First-principles data

At the r²SCAN, from the Fermi surface level, tetragonal GeP (I4mm) shows an average unscreened plasma frequency of 8.18 eV.

According to r2SCAN, rhombohedral ordered Ge0.5Si0.5 (R-3m, rhombohedral) has a formation enthalpy of 0.01 eV per atom.

At the r²SCAN+U level, PbHfV2O8 (P21/c) shows a calculated density of 7.06 g/cc.

At the r2SCAN level, Li3MgB6C6 (P312) shows a formation enthalpy of -0.26 eV per atom.

According to r²SCAN+rVV10, tetragonal As2CdSi5 (P-4m2, tetragonal) has a formation enthalpy of -0.04 eV per atom.

At the Boltzmann equation in r²SCAN+U level, orthorhombic NaNi2O4 (Pmmn, orthorhombic) shows an off-diagonal share of the phonon thermal conductivity at room temperature in an r2SCAN+U BTE calculation of 4.80 % and an average frequency-normalised phonon broadening at room temperature at the r2SCAN+U level of 1.3 %.

At the r2SCAN level, a (210) slab of cubic Ti3W (Fm-3m, cubic) shows an E_surf of 2.15 J m⁻².

According to r2SCAN, rhombohedral AsGaGe2Ni4Zr4 (R3m, rhombohedral) has a mean atomic volume of 16.8 Å³/atom.

At the r2SCAN level, orthorhombic Al2Ge4Mo3 (C222, orthorhombic) shows a mean atomic volume of 15.0 Å³/atom.

According to r2SCAN, hexagonal BeLaSi (P6_3/mmc, hexagonal) has a calculated density of 4.75 g/cc, a formation energy with respect to competing phases of -16 meV/atom, an E_coh of 4.74 eV per atom and a density of states at the Fermi level of 0.48 per eV per atom.

According to r2SCAN, CrBO3 (R-3c) (temperature: 300) (remark: without scattering by spins) has a max. principal κL (300 K, BTE, r2SCAN) of 50.75 W m-1 K-1, a lattice contribution to the thermal conductivity at room temperature (directional average, single isotope per element, r2SCAN + BTE) of 50.10 W m-1 K-1, a lattice thermal conductivity along the a axis at room temperature from the Boltzmann transport equation with r2SCAN of 50.75 W m-1 K-1, a component of the lattice thermal conductivity tensor along b at room temperature (DFT-r2SCAN, BTE) of 50.75 W m-1 K-1 and a lattice contribution to the c-axis thermal conductivity at room temperature from Boltzmann transport theory at the r2SCAN level of 45.48 W m-1 K-1.

According to r2SCAN, a (331) slab of full-Heusler GeMnRu2 has a vacuum work function of 4.51 eV.

When HfN (Fm-3m) is measured, the volume is 11.53 Å³/atom (diffraction). According to r2SCAN, rock-salt HfN (Fm-3m) has a mean atomic volume of 11.6 Å³/atom.

At the r2SCAN level, a (012) slab of triclinic Al9F36GaMgNiTl2 (P-1, triclinic) (remark: perhaps lowered by a distortion) shows an E_surf of 0.83 J m⁻².

At the r2SCAN level, orthorhombic MgO6Pt3 (Cmmm, orthorhombic) shows a calculated density of 10.46 g/cc, a formation energy with respect to competing phases of -42 meV/atom and an E_coh of 4.71 eV per atom.

At the r2SCAN level, hexagonal C2ReSc (P6_3/mmc, hexagonal) shows a bulk modulus B of 289 GPa.

At the r2SCAN level, trigonal H2K3 (P-3m1, trigonal) shows a mean atomic volume of 31.1 Å³/atom.

At the r2SCAN level, a (011) slab of orthorhombic BaO3Zn2 (Immm, orthorhombic) (remark: may be polar) shows an E_surf of 2.03 J m⁻².

According to r²SCAN+U, monoclinic FeMnO3 (P2_1, monoclinic) has a magnetic moment per atom of 0.30 μB per atom.

At the r²SCAN+U level, tetragonal F6Fe2Pd (P4_2/mnm, tetragonal) (temperature: 300, grain: 50) shows a four-phonon scattering fraction for heat-carrying modes at room temperature from the Boltzmann transport equation with r2SCAN+U of 12.7 %, a thermal-conductivity-weighted median phonon mean free path Λ50 at room temperature (Boltzmann transport, r2SCAN with Hubbard U) of 22.2 nm and a proportion of r2SCAN+U κ_lat remaining with grain-boundary scattering in 50 nm grains at room temperature of 66 %.

According to r2SCAN, tetragonal ordered PtSe0.25S0.75 (P-4m2, tetragonal) has a magnetic moment per atom of 0.00 μB per atom.

According to ensemble Monte Carlo (on r²SCAN's valleys corrected by HSE06), CdZnInSbTe2 (Cc) (bands: hse06, direction: fastest, kelvin: 300, field: 100, length: 50) has a maximum electron drift velocity of 1.47 10⁷ cm/s, an electric field to reach 90% of the maximum electron drift velocity of 5.4 kV/cm, a threshold field Eth for peak electron velocity of 7.2 kV/cm, an electron drift velocity reduction from E_peak to 2E_peak of 25 %, a drift velocity of electrons in an electric field of 100 kV/cm of 0.46 10⁷ cm/s and an average carrier energy for electrons under a 100 kV/cm applied field of 0.757 eV.

Experimentally, O5V2 (Pmmn) has a formation enthalpy of -1550 kJ/mol (298 K, Kubaschewski thermochemical tables). According to r²SCAN+U+rVV10, monoclinic O5V2 (C2/m, monoclinic) has a formation enthalpy of -2.23 eV per atom.

At the HSE06, on the structure from r²SCAN+rVV10 level, monoclinic AuGe2Hf4Ir9Sb8Zr6 (Cm, monoclinic) shows an electronic contribution to the relative permittivity at the HSE06 level of 13.99.